1. tetragonal NiIn2 (space group I4/mcm, #140): GGA-PBEsol volume 18 Å³/atom
2. beta-GaN: GGA-PBEsol volume 11 Å³/atom; vs expt.: GaN (P63mc): volume 11.52 Å³/atom (diffraction)
3. zinc-blende AlP: MACE-MPA-0+D3(BJ) (machine-learned potential) volume 20 Å³/atom
4. cubic Na2O (space group Fm-3m, #225): GGA-PBE volume 15 Å³/atom; vs expt.: volume 14.25 Å³/atom (diffraction)
5. tetragonal CuSnP2 (space group I-42d, #122): PET-OMAD-S (machine-learned potential) volume 21 Å³/atom
6. Mo4GaS8 (space group F-43m): MACE-MPA-0 (machine-learned potential) volume 18 Å³/atom; vs expt.: volume 17.77 Å³/atom (diffraction)
7. cubic InN: PET-OMAD-S (machine-learned potential) volume 16 Å³/atom; vs expt.: InN (P63mc): volume 15.39 Å³/atom (diffraction)
8. orthorhombic MgCoF4 (space group Cmmm, #65): GGA-PBEsol volume 11 Å³/atom